When Ti$_{2}$Sb (I4/mmm, #139) is calculated with PBE, the calculated band gap is 0.0 eV.

We ran HSE06 on TlAlPAs (P3m1, #156) and found that its calculated band gap is 0.4 eV.

When MgSc$_{2}$Ga$_{2}$(100) surface (P4/mbm, #127) (d$_{slab}$ = 10.9 Å) is calculated with r2SCAN, the calculated band gap is 0.0 eV.

We ran PBE+D3(BJ) on TaAsCl (R3m, #160) and found that its calculated band gap is 0.0 eV.

We ran HSE06@PBE on the (010) surface of GeSi2N4 (P21/m) (4.5 Å film) and found that its calculated band gap is 1.9 eV.

We ran HSE06 on PbCdS$_{2}$(100) surface (Pmn2$_{1}$, #31) (d$_{slab}$ = 3.9 Å) and found that its calculated band gap is 2.1 eV.

We ran HSE06 on the (0001) surface of hexagonal LaCl3 (P63/m) (4.3 Å film) and found that its calculated band gap is 6.6 eV. Experiment gives bulk LaCl3 (P63/m) a band gap of 7.0 eV.

When ε-InSe is calculated with LDA, the calculated band gap is 0.2 eV. As measured, it has a band gap of 1.31 eV (4 K, near-band-edge photoluminescence peak).

We ran HSE06 on a freestanding sheet of Bi$_{2}$Sb$_{2}$S$_{3}$Te$_{3}$ and found that its calculated band gap is 1.4 eV.

We ran PBE on chalcopyrite AgGaS$_{2}$(110) surface (I-42d, #122) (d$_{slab}$ = 6.1 Å) and found that its calculated band gap is 1.9 eV. Experimentally, bulk AgGaS2 (I-42d) has a band gap of 2.67 eV.

We ran HSE06 on Ge$_{2}$Si(100) surface (Pmn2$_{1}$, #31) (slab thickness 8.0 Å, H-passivated) and found that its calculated band gap is 2.0 eV.

We ran r2SCAN on the (11-20) surface of Y2Ni2BiSb (R3m) (4.5 Å film) and found that its calculated band gap is 0.4 eV.